formula	space group	system	method	remark	result	experiment
Sn2Si2S4TeSe3	-	2D slab	vdW-DF-C09	doubtful: it includes the strain energy of another functional's geometry	enthalpy of mixing from the two-dimensional end members SnSiS2Se2 and SnSiS2Te2 of the same structure type 5.139 meV atom⁻¹	-
W	-	-	MACE-MPA-0 (machine-learned potential)	-	modulus of rigidity (Hill average) 150.8 GPa; modulus of elasticity (Hill average) 398.1 GPa; C11 586.7 GPa; C12 258.7 GPa; C44 142.7 GPa; isotropic Poisson ratio (VRH) 0.320	shear modulus 157 GPa (polycrystal, 298 K), Young's modulus 411 GPa (isotropic), C11 501 GPa (bcc, single crystal, 298 K), C12 204 GPa (single crystal, 300 K), C44 160.83 GPa (cubic, single crystal, 297 K), Poisson's ratio 0.28 (polycrystal, 295 K)
rock-salt PbTe(001)	-	film thickness 9.7 Å	SCAN	-	ionization potential 4.57 eV	PbTe (Fm-3m): ionisation energy 5 eV (photoemission threshold)
orthorhombic MgSn5O6	Pmm2, no. 25	2D slab, 2 layers thick	PBEsol+D3(BJ)	doubtful	CBM depth below vacuum 3.70 eV	-
4H-Ag	P6_3/mmc, no. 194	-	LDA	-	volume 16.1 Å³/atom	volume 18.04 Å³/atom (diffraction)
In2GaSe2S	-	2D slab	PET-MAD-S 1.6 (machine-learned potential)	-	formation energy from the elements -0.67 eV atom⁻¹	-
RhPtO4	Cmmm	-	PBE	-	cell length a 6.423 angstrom; b-axis length 6.474 angstrom; c-axis lattice parameter 3.159 angstrom	-
KBiS2	R-3m	neutral Bi-on-S antisite, 28-atom cell, from the pure elements	MACE-MPA-0 (machine-learned potential)	-	defect formation energy 2.25 eV	-
tetragonal NbP	I4_1md, no. 109	V_Nb⁰ defect, 36-atom simulation cell	PBE	-	mean outward relaxation of the nearest neighbours around the defect -0.022 angstrom; largest displacement magnitude among host-lattice atoms 0.062 angstrom	-
trigonal Sn2Ge3Si3	P3m1, no. 156	-	HSE06	doubtful: the step to a band edge, which was taken from another method's bands, may not hold here	calculated occupied-unoccupied gap 0.000 eV	-
GaS	-	2D slab	PBEsol	-	cell length a 3.562 angstrom; thickness t measured between outermost atomic centres 4.614 angstrom	-
triclinic Cd2YZn5O8	P1, no. 1	distant pair	PBE	doubtful	pair interaction energy E_int (negative values indicate attraction) 0.815 eV	-
monoclinic PtSSe	C2/m, no. 12	V_S⁰ defect, 36-atom supercell, elemental reference states	PET-MAD-S 1.6 (machine-learned potential)	doubtful: it includes the strain energy of another functional's geometry	defect formation energy 2.21 eV	-
NbW2	Fmmm	(010) surface, 6.8 Å film	LDA	-	density of states within about 0.2 eV of the Fermi energy 1.132 states/eV per atom	-
rhombohedral CdSiSeTe2	R3m, no. 160	-	rev-vdW-DF2	-	cell length a 3.836 angstrom; c-axis lattice parameter 30.84 angstrom; mass per unit volume 6.016 g/cm^3; mean NN distance 2.783 angstrom; mean interlayer distance 10.28 angstrom	-
Ti5Al2C3	R-3m	In substituting for Al, 25% In	r²SCAN	-	density of states within about 0.4 eV of the Fermi energy 0.304 states/eV per atom	-